Mo2SeS3 [P3m1] by G0W0 from r²SCAN => calculated G0W0 band gap 1.16 eV [experiment: Mo2SeS3 (alloy, P63/mmc): optical gap = 1.79 eV (1 layer, photoluminescence)]
FeTaSe3 [P21/m] by r²SCAN+rVV10 => barrier height for layer gliding 3.26 meV Å⁻², sliding barrier ΔE_slide (larger value if there are two inequivalent gaps) 3.26 meV Å⁻²
BaGa(BO3)F2 [#176] by r²SCAN+rVV10 => net magnetic moment μ 0.00 Bohr magnetons per atom
B2 ScRh, (211)-oriented surface by r2SCAN => surface energy per unit area 1.97 J m-2
PrAlO3 [#167] by r²SCAN+rVV10 => atomic volume 10.7 A^3/atom [experiment: volume = 10.78 Å³/atom (diffraction)]
BaSn3O4 [#190] by HSE06 => bulk modulus K at the HSE06 level 38 GPa, elastic shear modulus μ at the HSE06 level 21 GPa, Young's modulus calculated with HSE06 54 GPa
ilmenite-type NaNbO3 by HSE06 => calculated min. direct gap 5.77 eV, calculated band gap including spin-orbit coupling 5.75 eV, mass per unit volume 4.22 g/cc, energy above the lowest-energy combination of other phases -61 meV/atom [experiment: NaNbO3 (Pbcm): smallest direct gap = 4.45 eV (295 K, spectroscopic ellipsometry), band gap = 3.26 eV; NaNbO3 (orthorhombic, Pbcm): density = 4.55 g/cm³]
MgZn15O16 [Cm] by r²SCANh => atomic volume 11.7 A^3/atom
TiNbAs [#62], (101)-oriented surface by r2SCAN => workfunction 4.05 eV
Ti5In2C3 [#166], (0001)-oriented surface by r2SCAN => surface energy per unit area 1.80 J m-2
Ti6N [P-31m] by r²SCAN+rVV10 => net magnetic moment μ 0.00 Bohr magnetons per atom
PrCuSi [#194] by r2SCAN => root mean square Fermi velocity 3.97 10⁵ m/s, a-axis plasma energy ħω_p 3.32 eV, Drude plasma frequency for E ∥ b 3.32 eV, plasma frequency along the c axis 1.59 eV
HgNO3 [#4], (10-2)-oriented surface by r2SCAN => surface energy per unit area 0.13 J m-2
ScPt2In7 [#139], (105)-oriented surface by r2SCAN => surface energy per unit area 0.87 J m-2
MgCdSn2As4 [#82], temperature: 300, carriers: holes, doping: 19 by phonons at Γ and the response to a field (r²SCAN+rVV10) => static relative permittivity supplied to AMSET 13.9, polar phonon effective energy ħω_eff 27 meV
KAgCO3 [#73], (001)-oriented surface by r2SCAN => VBM depth below vacuum 4.56 eV